{"compound": "sodium sulfate-III", "method": "GGA-PBEsol", "electron effective mass [electron masses]": 0.52}
{"compound": "ordered Ta0.5Nb0.5Sb", "space_group": "Imm2", "method": "GGA-PBE", "formation energy [eV per atom]": -0.05}
{"compound": "AlScO3", "space_group": "C2/m", "method": "MACE-MPA-0 (machine-learned potential)", "formation energy [eV per atom]": -3.43}
{"compound": "silica(110) slab", "space_group": "C222_1", "system": "13.0 Å thick", "method": "PBE0@PBE", "calculated smallest direct gap [eV]": 4.529, "measured": "bulk SiO2 (P42/mnm): optical gap 8.75 eV (single crystal, 290 K, optical absorption threshold)"}
{"compound": "IrCuAl2", "space_group": "P63mc", "system": "(10-10) surface, 3.6 Å film", "method": "GGA-PBEsol", "surface energy [J/m²]": 2.29}
{"compound": "Pb3ZrTi2O9", "space_group": "Pmm2", "system": "Sb atom occupying a Pb lattice site (Sb_Pb) (site 2 of 2), substituted fraction x = 1/6", "method": "GGA-PBEsol", "remark": "doubtful", "substitution energy [eV]": 1.34}
{"compound": "ordered In0.25Ga0.25Al0.5N", "space_group": "Cm", "system": "neutral Al vacancy (V_Al) (site 4 of 4), 32 atoms per supercell, pure elements as reference", "method": "GGA-PBEsol", "formation energy [eV]": 9.12}
{"compound": "VMn(110) slab", "space_group": "Pm-3m", "system": "4.0 Å thick", "method": "GGA-PBEsol", "remark": "doubtful: it includes the strain energy of another functional's geometry", "surface energy [J/m²]": 3.31}
{"compound": "Y2GeSiO7", "space_group": "Cm", "system": "neutral O vacancy (site 5 of 5), 33-atom cell", "method": "GGA-PBE", "mean outward shift of the defect site's first shell of neighbours [Å]": -0.179, "largest shift of a host atom [Å]": 0.182}
{"compound": "Na2In3Pb3", "space_group": "Pmmm", "method": "PET-OMat-S (machine-learned potential)", "bulk modulus [GPa]": 30}
{"compound": "BiSb3Se2Te4(010) slab", "space_group": "Cm", "system": "8.4 Å thick", "method": "GGA-PBEsol", "mean distance to the nearest neighbour [Å]": 2.738, "distance between the film's outermost nuclei [Å]": 10.16, "shortest distance between two atoms [Å]": 2.583}
{"compound": "Co2ZrSi2", "space_group": "I4/mmm", "method": "LDA", "density of states within about 0.4 eV of the Fermi level [states/eV per atom]": 0.574}
{"compound": "cesium tin(IV) iodide", "space_group": "Fm-3m", "method": "r²SCAN", "calculated band gap [eV]": 0.46}
{"compound": "TiSiC2", "space_group": "P3m1", "method": "HSEsol", "calculated band gap [eV]": 1.63}
{"compound": "ordered Mg0.2Zn0.8O", "space_group": "I4/mmm", "system": "Cu atom occupying a Zn lattice site (Cu_Zn) (site 2 of 2), substituted fraction x = 1/20", "method": "GGA-PBEsol", "substitution energy [eV]": 2.21}
{"compound": "Sn4Ge3", "space_group": "C2/m", "method": "GGA-PBEsol", "remark": "doubtful: it includes the strain energy of another functional's geometry", "formation energy [eV per atom]": 0.14}